First-principles data

Calculations on SiWO5 (Pm) (+1% isotropic strain within the (001) plane) with GGA-PBE (remark: doubtful) yield an electron effective mass of 1.97 mₑ.

With rev-vdW-DF2, we obtain for B2NAs (Pmm2) a volume per atom of 13.6 Å^3/atom.

Calculations on Co2NiAl (Pmmm) (fixed Co2PtAl cell) with GGA-PBE yield a magnetization M of 0.75 μB per atom.

With GGA-PBE, we obtain for CsPb4As3 (P4/mmm) a formation energy from the elements of -0.11 eV per atom.

Calculations on ordered Ba0.5Sr0.5HfO3 (P4/mmm) (uniaxial strain ∥ [001]: +1.2%) with rev-vdW-DF2 yield an electron effective mass of 0.46 mₑ.

With GGA-PBEsol, we obtain for Li2MgPb (Fm-3m) a volume per atom of 19.1 Å^3/atom. In experiments on Li2MgPb (Fm-3m), the volume is 19.49 Å³/atom (diffraction).

Calculations on HfPtS2Se2 (P2/m) with PBE+D3(BJ) yield a bulk modulus B0 of 38 GPa.

With PBE0@PBE, we obtain for ordered LuGa0.5Al0.5O3 (R3) a calculated smallest valence-to-conduction band gap at the same k-point of 6.685 eV.

Calculations on ordered Cd0.8Hg0.2Te (Imm2) with Stillinger-Weber (force field) yield a min. optical phonon freq. at Γ (imag. as negative) of 39.80 cm-1.

With GGA-PBEsol, we obtain for LuScMn2O6 (P-3m1) a magnetization M of 0.77 μB per atom.

Calculations on ordered Ba0.5Ca0.5Pd2Bi2 (I4/mmm) with GGA-PBEsol yield a DOS within ~0.2 eV of EF of 0.550 states/eV per atom.

Calculations on MoCSi (I4mm) (-0.8% isotropic strain within the (001) plane) with GGA-PBEsol yield a DOS within ~0.2 eV of EF of 0.406 states/eV per atom, an average band velocity magnitude at EF of 4.869 10⁵ m/s, an energy relative to the unstrained structure of 1.722 meV/atom and a mean in-plane normal stress in the tension-positive convention of -3.139 GPa.

With LDA, we obtain for ordered InTe0.25Se0.5S0.25 (P3m1) a bulk modulus B0 of 30 GPa.

With rSCAN, we obtain for MnP-type NiSi a DOS within ~0.2 eV of EF of 0.272 states/eV per atom.

Calculations on ordered In0.5Al0.5Sb (R3m) with HSE06@PBE yield a calculated VBM–CBM gap of 0.78 eV.

With GGA-PBEsol, we obtain for ScInN2 (Imma) (remark: doubtful) an orientationally averaged effective hole mass (harmonic average) of 0.559 mₑ.

Calculations on TiVGe2Si2 (F222) with GGA-PBEsol yield a longest Si–neighbour distance in the first coordination sphere of 2.765 angstrom.

Calculations on Ti3Nb2N5 (R-3m) with PET-MAD-S 1.6 (machine-learned potential) (remark: without LO-TO splitting) yield a top zone-centre optical mode of 572 cm-1.

With GGA-PBEsol, we obtain for Sc2LaAlO6 (R3) a formation energy from the elements of -3.39 eV per atom.

Calculations on Rb2TeO3 (C2/m) with HSE06@PBE yield a calculated VBM–CBM gap of 4.83 eV.

With GGA-PBEsol, we obtain for ordered MoHf0.5Ti0.5O4 (Immm) a ρ_calc of 6.675 g/cm³, an average nearest-neighbor distance ⟨dNN⟩ of 1.999 angstrom, a unit-cell edge length a of 6.193 angstrom, a b-axis lattice constant of 6.598 angstrom, a unit-cell edge length c of 6.650 angstrom and a mean bond length between the Mo site and its 6 nearest neighbours of 2.009 angstrom.

Calculations on ordered TiSi0.5Ge0.5N2O (P1) with GGA-PBEsol yield a longest Si–neighbour distance in the first coordination sphere of 1.750 angstrom.

Calculations on GaB2N3 (C2/m) with HSE yield a calculated smallest valence-to-conduction band gap at the same k-point of 3.910 eV.

Calculations on ordered PbSi1.5Ge2.5 (I-4m2) with r²SCAN yield a formation energy from the elements of 0.18 eV per atom.